Q: What does r2SCAN+D3 give for spinel ZnFe2O4?
A: The isotropic shear modulus is 70.5 GPa, the effective isotropic Young modulus Y is 188 GPa, the isotropic transverse contraction ratio is 0.332, the C11 is 251 GPa, the C12 is 154 GPa and the C13 is 154 GPa.
Experimentally, it has a shear modulus of 62.5 GPa (single crystal, Hill average of ultrasonic elastic constants of Watanabe et al.), a C11 of 233.8 GPa (single crystal, 0 K, ultrasound velocity) and a C12 of 140.8 GPa (single crystal, ultrasonic).

Task: estimate the LDA result for rock-salt NbC.
Answer: formation enthalpy -0.63 eV per atom
Measurements on NbC (Fm-3m) find a formation enthalpy of -33.2 kcal/mol (298 K).

Q: What does PBEsol give for α-NiS (space group P63/mmc)?
A: The a is 3.405 Å and the c lattice constant is 5.075 Å.
When it is measured, a = 9.616 Å (hexagonal).

Q: What does LDA give for livingstonite (HgSb4S8) (remark: of the electrons alone, at long wavelengths)?
A: The refractive index is 3.79 and the birefringence is 0.600.

Q: What does LAK give for α-MnMoO4?
A: The formation enthalpy is -2.28 eV per atom.
As measured, it has a formation enthalpy of -284.8 kcal/mol (298 K, solution calorimetry).

Task: estimate the PBEsol result for rhombohedral Ce15B8N25 (space group R-3c).
Answer: average volume per atom 12.1 A^3/atom
When it is measured, the volume is 13.38 Å³/atom (diffraction).

Task: estimate the MS2 result for LuMnO3 (space group P63cm) (remark: in its own antiferromagnetic order).
Answer: total magnetic moment per atom 0.00 μB/atom

Q: What does rVV10 give for cubic CeRu4P12 (space group Im-3)?
A: The spin magnetic moment of Ce is 0.00 Bohr magnetons.